compound	symmetry	system	method	magnetic moment [μB/atom]	observed
CsRb4Fe3O6	#122	-	r2SCAN meta-GGA	0.21	-
SrY2CoO5	Immm	spins ferromagnetic	r2SCAN meta-GGA	0.23	-
PtCrO2	#12	-	r2SCAN meta-GGA	0.00	-
Mn21B6Sn2	Fm-3m	-	DFT (PBE)	0.75	-
Ba2FeMoO6	#123	-	PW91	0.39	Ba2FeMoO6 (Fm-3m): saturation moment per atom 0.39 μB (powder, 5 K, SQUID magnetometry at 5 T)
β-Co	-	-	r2SCAN meta-GGA	1.86	saturation moment per atom 1.7 μB (fcc, approximate value)
KMoAsCl2	#187	at the lattice parameters of KTiAsCl2	r2SCAN meta-GGA	0.28	-
Cr3FeSi4	#146	biaxially strained by +3.6% in the (0001) plane	DFT-LDA	0.00	-
SrCoNO2	#123	+2.4% strain along [110], no Poisson relaxation	DFT (PBEsol)	0.08	-
Mn2Ir2O7	Fd-3m	-	r2SCAN meta-GGA	0.55	-
Cu2SnGeO6	R3	-	PBE+U	0.20	-
Cr4AlPbC2	#187	at the lattice parameters of Cr4AlGeC2	LAK	0.61	-
cubic Laves phase TaCo2	-	-	DFT-LDA	0.15	-
SrFe2TiO6	#123	-	LAK	0.96	-
Fe7Ni	#12	-	DFT (PBE)	2.06	-
NiBi	P63/mmc	on the lattice of NiSb	r²SCAN+rVV10	0.00	-